r²SCAN gives LaRuGe [P4/nmm] a lattice parameter a of 4.338 Å, a lattice parameter c of 7.078 Å, a crystal density of 7.794 g/cm³ and a ⟨dNN⟩ of 2.702 Å.
r²SCAN predicts that BaWO3 [Pm-3m] has a lattice parameter a of 4.042 Å, a crystal density of 9.284 g/cm³, a ⟨dNN⟩ of 2.188 Å and an average distance between Ba and its 12 nearest neighbours of 2.858 Å.
r²SCAN predicts that MgCd4S2Se3 [R3m] (-3% strain applied along the [0001] axis) has a lattice parameter a of 4.271 Å, a lattice parameter c of 50.45 Å, a crystal density of 4.843 g/cm³, a ⟨dNN⟩ of 2.562 Å, a minimum first-shell distance around Mg of 2.532 Å and a d_max from Mg to its first coordination shell of 2.548 Å.
r²SCAN predicts that CuSi2P3 [Imm2] has a lattice parameter a of 3.684 Å, a b lattice parameter of 11.03 Å, a lattice parameter c of 5.272 Å, a crystal density of 3.297 g/cm³ and a ⟨dNN⟩ of 2.235 Å.
r²SCAN predicts that Hg3ZnS2Se2 [Cmm2] has a lattice parameter a of 8.330 Å, a b lattice parameter of 8.413 Å, a lattice parameter c of 5.914 Å, a crystal density of 7.125 g/cm³ and a ⟨dNN⟩ of 2.467 Å.
r²SCAN gives V8Au [I4/mmm] (under biaxial strain of -1% in the (001) plane) a lattice parameter a of 8.834 Å, a lattice parameter c of 3.120 Å, a crystal density of 8.245 g/cm³, a ⟨dNN⟩ of 2.537 Å, a minimum first-shell distance around V of 2.454 Å and a d_max from V to its first coordination shell of 3.120 Å.
HSE predicts that Fr4ZnSb2 [R-3m] has a lattice parameter a of 6.650 Å, a lattice parameter c of 30.78 Å, a crystal density of 5.075 g/cm³ and a ⟨dNN⟩ of 3.344 Å.
r²SCAN gives V6WMo [Amm2] a lattice parameter a of 4.287 Å, a b lattice parameter of 6.058 Å, a lattice parameter c of 8.531 Å, a crystal density of 8.776 g/cm³ and a ⟨dNN⟩ of 2.578 Å.
GGA-PBEsol gives K2NaNbSe4 [I-42m] a lattice parameter a of 7.968 Å, a lattice parameter c of 7.275 Å, a crystal density of 3.667 g/cm³ and a ⟨dNN⟩ of 2.694 Å.
r2SCAN+D3(BJ) gives Hf2SnS5Te [P1] a lattice parameter a of 6.384 Å, a b lattice parameter of 6.466 Å, a lattice parameter c of 7.189 Å, a crystal density of 5.668 g/cm³ and a ⟨dNN⟩ of 2.560 Å.
r²SCAN predicts that Zr2NbCo2 [Immm] has a lattice parameter a of 3.805 Å, a b lattice parameter of 5.342 Å, a lattice parameter c of 8.283 Å, a crystal density of 7.756 g/cm³, a ⟨dNN⟩ of 2.555 Å and a minimum first-shell distance around Co of 2.386 Å.
r²SCAN predicts that HfAuAl [F-43m] has a lattice parameter a of 6.250 Å, a crystal density of 10.95 g/cm³ and a ⟨dNN⟩ of 2.706 Å.
r²SCAN gives ZrIn6 [Fm-3m] a lattice parameter a of 8.906 Å, a crystal density of 7.336 g/cm³ and a ⟨dNN⟩ of 3.149 Å.
r²SCAN gives Pb3SnSeTe3 [P4/mmm] (under biaxial strain of +2% in the (001) plane) a lattice parameter a of 4.624 Å, a lattice parameter c of 12.80 Å, a crystal density of 7.291 g/cm³, a ⟨dNN⟩ of 3.167 Å, a minimum first-shell distance around Te of 3.177 Å and a d_max from Te to its first coordination shell of 3.298 Å.
r²SCAN predicts that K2GeBr4 [C2/m] (under biaxial strain of -1% in the (001) plane) has a lattice parameter a of 13.32 Å, a b lattice parameter of 4.199 Å, a lattice parameter c of 8.904 Å, a crystal density of 3.530 g/cm³, a ⟨dNN⟩ of 2.957 Å and a minimum first-shell distance around Ge of 2.802 Å.
r²SCAN predicts that HgTlCl [P4/nmm] has a lattice parameter a of 4.495 Å, a lattice parameter c of 9.021 Å, a crystal density of 8.025 g/cm³, a ⟨dNN⟩ of 3.038 Å and an average distance between Hg and its 4 nearest neighbours of 3.178 Å.
GGA-PBEsol predicts that RuN2 [Pnnm] has a lattice parameter a of 4.061 Å, a b lattice parameter of 4.858 Å, a lattice parameter c of 2.673 Å, a crystal density of 8.128 g/cm³, a ⟨dNN⟩ of 1.575 Å and a minimum first-shell distance around Ru of 2.042 Å. In the lab, RuN2 (Pnnm) shows a = 4.073, b = 4.888, c = 2.707 Å (on the paper's own axes).
HSE predicts that Rb2CdZn2O4 [C2/m] has a lattice parameter a of 14.03 Å, a b lattice parameter of 3.401 Å, a lattice parameter c of 6.445 Å, a crystal density of 5.398 g/cm³, a ⟨dNN⟩ of 2.217 Å and a β angle of the conventional unit cell of 107.0 °.
GGA-PBEsol predicts that ZnCN2 [R-3m] has a lattice parameter a of 3.221 Å, a lattice parameter c of 14.00 Å, a crystal density of 4.176 g/cm³, a ⟨dNN⟩ of 1.465 Å, a minimum first-shell distance around C of 1.233 Å and a d_max from C to its first coordination shell of 1.233 Å.
r²SCAN gives VIr2Rh [P4/mmm] (-1% biaxial strain in the (110) plane) a lattice parameter a of 3.800 Å, a lattice parameter c of 3.737 Å, a crystal density of 16.57 g/cm³, a ⟨dNN⟩ of 2.665 Å, a minimum first-shell distance around V of 2.665 Å and a d_max from V to its first coordination shell of 2.708 Å.
r²SCAN predicts that BeCdSn2P4 [I-4] has a lattice parameter a of 5.637 Å, a lattice parameter c of 11.35 Å, a crystal density of 4.445 g/cm³, a ⟨dNN⟩ of 2.335 Å and an average distance between Sn and its 4 nearest neighbours of 2.528 Å.
HSE predicts that K6O2S [P-31m] (at a pressure of 1.5 GPa) has a lattice parameter a of 6.835 Å, a lattice parameter c of 6.364 Å, a crystal density of 1.926 g/cm³, a ⟨dNN⟩ of 2.625 Å, a minimum first-shell distance around K of 2.563 Å and a d_max from K to its first coordination shell of 2.563 Å.
r²SCAN predicts that CaNi3Al2 [P6/mmm] has a lattice parameter a of 5.249 Å, a lattice parameter c of 3.743 Å, a crystal density of 5.022 g/cm³ and a ⟨dNN⟩ of 2.512 Å.
r²SCAN gives Mg2Sn2Se3Te [Cm] (under biaxial strain of -2% in the (100) plane) a lattice parameter a of 13.93 Å, a b lattice parameter of 4.054 Å, a lattice parameter c of 7.242 Å, a crystal density of 5.361 g/cm³, a ⟨dNN⟩ of 2.814 Å and a minimum first-shell distance around Sn of 2.908 Å.